First-principles data

crystal & symmetry & system & method & remark & result & measured \\
\hline
Li$_2$BaMnV$_2$O$_8$ & P$\bar{3}$ & neutral O vacancy (Vac$_{\mathrm{O}}$) (5-fold site), 42-atom supercell & PBEsol & doubtful & calculated widest band gap in the vicinity of the Fermi level 1.101 eV & - \\
Sc2Pd4ZnIn & R-3m & Ta substituting for Sc, 1 in 8 & r2SCAN & - & DOS within ~0.4 eV of E$_F$ 0.517 states/eV per atom & - \\
lithium magnesium cadmium arsenide Li$_2$MgCdAs$_2$ & P$\bar{4}$m2 & - & PBEsol & - & elastic modulus C$_{44}$ 36.86 GPa; ν$_{VRH}$ 0.221; aggregate compressional wave velocity V$_P$ 4.813 km s⁻¹; v$_t$ (polycrystal) 2.881 km s⁻¹; θ$_D$ from elastic constants 350.8 K & - \\
ScVSb & Pnma & (100) surface, 10.7 Å film & PBEsol & - & DOS within ~0.2 eV of E$_F$ 0.952 states/eV per atom; spin polarization ratio near the Fermi energy 1.43 %; largest on-site spin moment 2.281 μB & - \\
Ba4Ir2AlGa & Pm & - & r2SCAN & - & calculated density 5.705 g/cm³; mean nearest-neighbour distance 2.937 Å; average distance from Al to its 3 nearest neighbors 2.524 Å; average distance from Ga to its 3 nearest neighbors 2.550 Å & - \\
hafnium silicide Hf$_3$Si$_2$ & P4/mbm & - & HSE12s & - & DOS within ~0.4 eV of E$_F$ 0.533 states/eV per atom & - \\
rocksalt hafnium carbide & - & Ir replacing Hf (IrHf), site fraction 1/16 & PBEsol & - & ΔE$_{sub}$ 4.54 eV & - \\
lanthanum yttrium sulfide (LaYS$_3$) & P2$_1$/m & (010)-oriented surface, slab thickness = 11.9 Å & PBEsol & - & CBM depth below vacuum 3.88 eV & - \\
Hf$_2$TeSe$_5$ & Pm & - & HSE06+D3(BJ) & - & mixing energy relative to HfTe$_3$ and HfSe$_3$ in the P$\bar{1}$ structure -6.278 meV per atom & - \\
MgIn9Ga2 & P4/mmm & Tl substituting for Ga, 1 in 4 & HSE06 & doubtful: it includes the strain energy of another functional's geometry & ΔE$_{sub}$ -0.03 eV & - \\
osmium tetrachloride (OsCl$_4$) & Cmmm & Sb replacing Os (SbOs), site fraction 1/6 & r2SCAN+rVV10 & doubtful & total magnetization of the cell 3 μB & - \\
ilmenite-type magnesium metagermanate & - & - & HSE06 & - & calculated smallest direct gap 6.150 eV & MgGeO3 (Pbca): optical gap 5.68 eV (polycrystal, 295 K, diffuse reflectance) \\
BSF & P2$_1$/m & Br replacing S (BrS), site fraction 1/16 & r2SCAN+D3(BJ) & - & lattice parameter along the a axis 4.933 Å; lattice parameter b 3.130 Å; c lattice constant 6.062 Å; ΔV/V (per-atom volumes) 2.655 % & - \\
MgCd$_2$STe$_2$ & P3m1 & (11$\bar{2}$0)-oriented surface, slab thickness = 8.8 Å & r2SCAN+D4 & - & valence band maximum below the vacuum level 5.91 eV & - \\
RbMg4Sb3 & R-3m & neutral Mg vacancy (4-fold site), 32-atom cell & rSCAN & - & calculated widest band gap in the vicinity of the Fermi level 1.060 eV; calculated occupied-unoccupied gap 0.000 eV & - \\
strontium yttrium gold selenide SrYAuSe$_3$ & P2$_1$/m & (010)-oriented surface, slab thickness = 6.1 Å & HSE06 & - & calculated smallest direct gap 1.830 eV & - \\
tetragonal strontium hafnate & I4/mcm & Ti replacing Hf (TiHf), site fraction 1/6 & r2SCAN+D3(BJ)-ATM & - & ΔE$_{sub}$ 1.13 eV & - \\
Pt$_3$SSe$_2$Te$_3$ & Cm & - & PET-MAD-S 1.6 (machine-learned potential) & doubtful: it includes the strain energy of another functional's geometry & formation energy per atom -0.43 eV atom⁻¹ & - \\
GaAl$_3$As$_3$Sb & Pmm2 & neutral F interstitial (F$_{\mathrm{i}}$), 32-atom supercell & HSE06 & - & calculated widest band gap in the vicinity of the Fermi level 1.299 eV; calculated occupied-unoccupied gap 0.000 eV & - \\
Ti-Zn-Ga compound Ti$_3$Zn$_2$Ga & P4/mmm & (110)-oriented surface, slab thickness = 7.9 Å & HSE06 & doubtful: it includes the strain energy of another functional's geometry & surface formation energy 1.84 J/m^2 & - \\
KNCO & R3m & (11-20) surface, 10.4 Å film & BLYP & - & valence band maximum below the vacuum level 5.22 eV & - \\
niobium silicide NbSi & P2$_1$3 & neutral Nb vacancy (VNb), 32-atom supercell & PBEsol & - & DOS within ~0.4 eV of E$_F$ 0.597 states/eV per atom & - \\
Co2Pt2NiAl & - & (010) film, about 7 Å thick (on the ordered crystal's own axes), with Cu for the outermost Al & HSE06 & - & magnetic moment per atom 0.93 Bohr magnetons per atom & - \\
indium gallium aluminum arsenide InGa$_3$Al$_4$As$_8$ & C2 & neutral Ga on the Al site (GaAl) (site 3 of 3), 32-atom supercell, elemental reference states & LAK & doubtful: it includes the strain energy of another functional's geometry & defect formation energy 0.21 eV & - \\